First-principles data

SbBr3 [C2/m] by PBEsol0 => calculated band gap E_g 3.50 eV
Ag3CuAu2In2 [Pmm2] by DFT (PBEsol) => calculated band gap E_g 0.00 eV
BiSbSe3 [Pnma] by hybrid DFT (HSE06) => calculated band gap E_g 1.43 eV
Al3PN2 (110) [Cmc2_1], 15.1 Å film by hybrid DFT (HSE06) => calculated band gap E_g 3.33 eV
CuC2N2S2 [P-1], two-dimensional structure, 1 layer by PBE+D3(BJ) (remark: not the ground state; doubtful: the gap is so narrow that the bands may be crossed or inverted) => calculated band gap E_g 0.02 eV; vs measured: CuC2N2S2 (P-1): optical gap 1.3 eV (give or take 0.1, at an unstated temperature, by diffuse reflectance, on a powder)
RuAl2 [I4/mmm], (100) surface, 6.3 Å film by TPSS => calculated band gap E_g 0.00 eV; vs measured: bulk RuAl2 (Fddd): band gap 0.3 eV (polycrystal, 95% dense, Arrhenius fit of resistivity above 500 K)
CSi3 (11-20) [P3m1], 6.7 Å film by DFT (PBEsol) (remark: doubtful: the gap is so narrow that the bands may be crossed or inverted) => calculated band gap E_g 0.14 eV
AgLiCl2 [R-3m] by DFT (r2SCAN) => calculated band gap E_g 3.21 eV
MoSiC2 (11-20) [P6_3mc], 4.7 Å film by optB88-vdW => calculated band gap E_g 0.00 eV
SnGeSiN4 [P2_1/m] by HSE06@PBE => calculated band gap E_g 3.29 eV
In5As3Sb2 [I-4m2], (100) surface, 6.7 Å film by PBE+D4 (remark: doubtful: the gap is so narrow that the bands may be crossed or inverted) => calculated band gap E_g 0.12 eV; vs measured: InAs0.6Sb0.4 (random alloy without CuPt ordering, F-43m): band gap 0.12 eV (film, 13 K, photoluminescence)
Ga2AlAs3 [I-4m2] by HSEsol (remark: doubtful: the result may owe much to the strain of another method's geometry) => calculated band gap E_g 1.33 eV
In4P3As (010) [Cm], 6.3 Å film by HSE06@PBE => calculated band gap E_g 1.81 eV
AlN (110) [F-43m], 9.3 Å film by HSE06@PBE => calculated band gap E_g 3.93 eV; vs measured: bulk AlN (zincblende, F-43m): band gap 5.4 eV (298 K)
PbRuO4 [P-421m], (100) surface, 4.7 Å film by DFT-LDA => calculated band gap E_g 0.24 eV
HfTiGe2O8 [I-4m2] by PBE+U => calculated band gap E_g 3.01 eV
W3Au5 [Im-3m] by WC => calculated band gap E_g 0.00 eV
MgSnGeO5 [Amm2] by DFT-LDA => calculated band gap E_g 1.96 eV
InGaN2 [R-3m] by r2SCAN0 => calculated band gap E_g 2.79 eV; vs measured: In0.5Ga0.5N (alloy, wurtzite, P63mc): band gap 1.75 eV (film, 295 K, optical absorption)
LiCuHf2Se5 [Cmcm] by hybrid DFT (HSE06) => calculated band gap E_g 1.03 eV
BiInS3 (010) [P2_1/m], 3.9 Å film by HSE06@PBE => calculated band gap E_g 3.00 eV; vs measured: BiInS3 (Pnma): band gap 1.3 eV (film, 500 nm, optical absorption)
Ge2SeTe (010) [Cm], 8.1 Å film by hybrid DFT (HSE06) => calculated band gap E_g 1.26 eV
Sn3S2Te2Se2, two-dimensional structure by hybrid DFT (HSE06) => calculated band gap E_g 1.13 eV
LaSO [Cmce] by PBE0@PBE => calculated band gap E_g 3.34 eV; vs measured: optical gap 2.56 eV (the onset of absorption within the sulphur pairs, at an unstated temperature, by diffuse reflectance, on a powder)